compound  space group  case  theory  remark  bulk modulus B0 [GPa]  experimental value
ZrHfSr₂O₆  No. 225  under 5 GPa  DFT (LDA)  -  204  -
cubic double perovskite Pb₂ScSbO₆  -  -  DFT-PBE  -  139  -
Mo  Im-3m  -  DFT (r2SCAN)  -  273  bulk modulus 272 GPa
Ti₂NiFeO₆  No. 146  -  PET-OMat-S (machine-learned potential)  -  165  -
cubic GeTe  No. 225  -  MACE-MPA-0 (machine-learned potential)  -  49  GeTe (rhombohedral, R3m): bulk modulus 38.7 GPa (ceramic, 300 K, derived from ultrasonic sound velocities)
Ti₂SnPb₃O₉  No. 99  -  SevenNet-l3i5 (machine-learned potential)  -  65  -
InB₃P₂Sb₂  No. 160  -  SevenNet-0 (machine-learned potential)  -  87  -
fcc Ti  -  -  DFT (LDA)  -  125  Ti (P63/mmc): bulk modulus 110 GPa (commercial purity)
Fe  No. 225  -  DFT-PBEsol  doubtful  317  Fe (bcc, Im-3m): bulk modulus 168 GPa
PbBiO₂  No. 194  -  MACE-MPA-0 (machine-learned potential)  -  70  -
InCuTe₂  No. 122  -  DFT-PBEsol  -  50  bulk modulus 45.4 GPa
PtCo₃Te₄  No. 10  -  MACE-MPA-0 (machine-learned potential)  -  96  -
HfSiO4  Cmmm  -  DFT-PBEsol  -  259  -
Au₂Sc  No. 191  under 3 GPa  MACE-MPA-0 (machine-learned potential)  -  104  -
Al₁₀ReTa  No. 149  -  PET-OMat-S (machine-learned potential)  -  120  -
Mo₇Ti  No. 10  -  EAM (force field)  -  235  -
Zn₃Mg₅SSe₇  No. 160  -  PET-OMat-S (machine-learned potential)  -  49  -
zinc-blende Si₀.₅Ge₀.₅  -  under 4 GPa  DFT-PBEsol  -  99  -
Cu₃Co₅Fe₂  No. 156  -  EAM (force field)  -  153  -
AuNaCl₂  No. 123  -  WC  -  51  -
arsenolite (As2O3)  Fd-3m  -  rev-vdW-DF2  -  14  bulk modulus 10.78 GPa (high-pressure XRD)
VZrC₂  No. 123  -  PET-OMAD-S (machine-learned potential)  -  253  -
ZnCu₃NiCo₃  No. 187  -  MACE-MPA-0 (machine-learned potential)  -  161  -
VTaN₂  No. 187  -  PET-OMAD-S (machine-learned potential)  -  311  -
L12 AgCu₃  -  -  PET-OMat-S (machine-learned potential)  -  123  -
Sc2Ga2AlN5  R3m  -  SevenNet-0 (machine-learned potential)  -  215  -
Pt  No. 225  -  DFT-PBE  -  251  bulk modulus 278.3 GPa (300 K)
ordered Hg₀.₅Zn₀.₅S  No. 160  -  PBE+D3(BJ)  -  64  -
Zn₃Mg₂SeTe₄  No. 160  -  PET-OMAD-S+D3(BJ) (machine-learned potential)  -  48  -
AlGaAg₂O₄  No. 164  -  MACE-MPA-0 (machine-learned potential)  -  148  -
ordered Hf₀.₂₅Ti₀.₇₅Si₂  No. 25  -  PET-OMAD-S (machine-learned potential)  -  133  -
TiS₂  No. 164  -  PBE+D3(BJ)  -  46  bulk modulus 45.9 GPa (by x-ray diffraction under pressure)